First-principles data

r2SCAN run on YMg1−xZnx (x = 0.5) (Pm-3m, no. 221), random solid solution finished: volume = 25.0 Å³/atom
r²SCAN+rVV10 run on Ba2SrZn2Ge2 (R-3m) finished: volume = 31.6 Å³/atom
r2SCAN run on Y0.75La0.25B4 (P4/mbm), random alloy finished: volume = 10.4 Å³/atom
r2SCAN run on SrNbxGe1−xO3 (x = 0.5) (Pm-3m, no. 221), random solid solution finished: volume = 12.3 Å³/atom
r2SCAN run on Lu0.875Gd0.125TaO4 (P2/c), random alloy finished: volume = 12.0 Å³/atom
r2SCAN run on Cu2Cd0.5Mn0.5SnS4 (I-42m, no. 121), random solid solution finished: volume = 20.7 Å³/atom
r2SCAN run on RhIn1−xMnx (x = 0.75) (Pm-3m, no. 221), random solid solution finished: volume = 14.6 Å³/atom
r2SCAN run on cubic Ag3Sn2Si3P6 (I-43m, no. 217) finished: volume = 20.1 Å³/atom [measured: volume 19.60 Å³/atom (diffraction)]
r2SCAN run on orthorhombic In2SnO5 (Cmcm, no. 63) finished: volume = 14.1 Å³/atom
r2SCAN run on Nb2FeNi3 (P63/mmc) finished: volume = 13.1 Å³/atom
r²SCAN+rVV10 run on Ra(NH3)2(BH4)2 (Pnc2) finished: volume = 10.0 Å³/atom
r2SCAN run on monoclinic Al4GeO8 (C2/m, no. 12) finished: volume = 9.9 Å³/atom
r2SCAN run on Ni3Ti-type TiPt3 finished: volume = 15.1 Å³/atom [measured: TiPt3 (P-3m1): volume 14.61 Å³/atom (diffraction)]
r2SCAN run on olivine Mn2GeS4 finished: volume = 20.2 Å³/atom [measured: volume 20.55 Å³/atom (diffraction)]
r²SCAN+rVV10 run on Bi3SbTe3 (R-3m, no. 166), random solid solution finished: volume = 34.2 Å³/atom
r2SCAN run on Ca4GeN4 (P21/c) finished: volume = 15.4 Å³/atom
r2SCAN run on CaZn2P2 (P-3m1) finished: volume = 19.0 Å³/atom [measured: volume 19.31 Å³/atom (diffraction)]
r²SCAN+rVV10 run on LiAg2UCl8 (P2/m) finished: volume = 24.7 Å³/atom
r2SCAN run on NixCo1−xAl (x = 0.233) (Pm-3m, no. 221), random solid solution finished: volume = 11.5 Å³/atom
r²SCAN+rVV10 run on orthorhombic SmTe3 (Cmcm, no. 63) finished: volume = 30.7 Å³/atom
r2SCAN run on Al3YC3 (R-3m, no. 166), random solid solution (remark: The cell didn't keep the structure that is given, since its atoms moved up to 1.2 Å from their sites, so its values are those of a distorted form) finished: volume = 13.7 Å³/atom
r2SCAN run on Ta0.5W0.5B (Cmcm), random alloy finished: volume = 10.8 Å³/atom
r2SCAN run on Tb2ErTm3 (C2/c) finished: volume = 31.1 Å³/atom
r2SCAN run on Ti0.476Zr1.524Cu (I4/mmm), random alloy finished: volume = 18.3 Å³/atom